DFT results

DFT (PBEsol) run on GeSi3O8 (space group P3), -1.5% uniaxial strain along [1-100] finished: electron band mass = 0.61 m_0
DFT (PBE) run on Ti3AlC (space group Pm-3m) finished: ΔHf = -0.6 eV atom⁻¹
DFT (PBE) run on FeCoB₂ (space group No. 11), uniaxially strained by +2% along [100] finished: mean density of states in a window of roughly ±0.2 eV centred on EF = 0.641 states/eV per atom, electron spin polarization in an energy window around EF = -66.95 %, maximum spin magnetic moment on a single atom = 1.113 Bohr magnetons, strain energy = 2.940 meV atom⁻¹, σ (uniaxial, tension positive) = 5.988 GPa
GW (G0W0@PBE) run on rock-salt silver(I) chloride (space group No. 225) finished: computed E_gap = 2.4 eV; vs measured: band gap = 3.0 eV